Task: estimate the hybrid DFT (HSE06) result for tetragonal AgAcOSe (#129).
Answer: calculated lowest direct bandgap 1.969 eV

Task: estimate the CAM-B3LYP result for trigonal ordered In0.5Ga0.5S0.5Se0.5 (#156).
Answer: calculated lowest direct bandgap 3.852 eV

Task: estimate the evGW0@r2SCAN result for monoclinic Sc2Sr2O5 (#12).
Answer: calculated lowest direct bandgap 5.666 eV

Q: What does mTASK give for trigonal Bi2Cs3Br9 (#164) (-3% biaxial strain in the (0001) plane)?
A: The calculated lowest direct bandgap is 3.898 eV.
In experiments on unstrained Bi2Cs3Br9 (P-3m1), the band gap is 2.5 eV.

Q: What does vdW-DF2 give for LaAgOS (Cmme)?
A: The calculated lowest direct bandgap is 2.208 eV.

Q: What does evGW0@r2SCAN give for monoclinic PbSn2Ca3Se6 (#12)?
A: The calculated lowest direct bandgap is 0.213 eV.

Q: What does hybrid DFT (HSE06) give for ZnTeO4 (P2/c)?
A: The calculated lowest direct bandgap is 3.222 eV.

Q: What does hybrid DFT (HSE06) give for Ba3Lu4O9 (R3)?
A: The calculated lowest direct bandgap is 4.998 eV.
Experimentally, Ba3Lu4O9 (R3) has a band gap of 5.64 eV (powder, diffuse reflectance).

Q: What does hybrid DFT (HSE06) give for monoclinic PbZnSr2Te4 (#10)?
A: The calculated lowest direct bandgap is 1.425 eV.

Q: What does hybrid DFT (HSE06) give for AuGaTe2 (I-42d)?
A: The calculated lowest direct bandgap is 0.263 eV.

Q: What does B3LYP give for tetragonal CuK2RbSe2 (#139)?
A: The calculated lowest direct bandgap is 2.969 eV and the median energy of optical transitions is 6.641 eV.

Task: estimate the DFT (PBEsol) result for trigonal AlGa2Sb3 (#157) (remark: doubtful: the gap is so narrow that the bands may be crossed or inverted).
Answer: calculated lowest direct bandgap 0.124 eV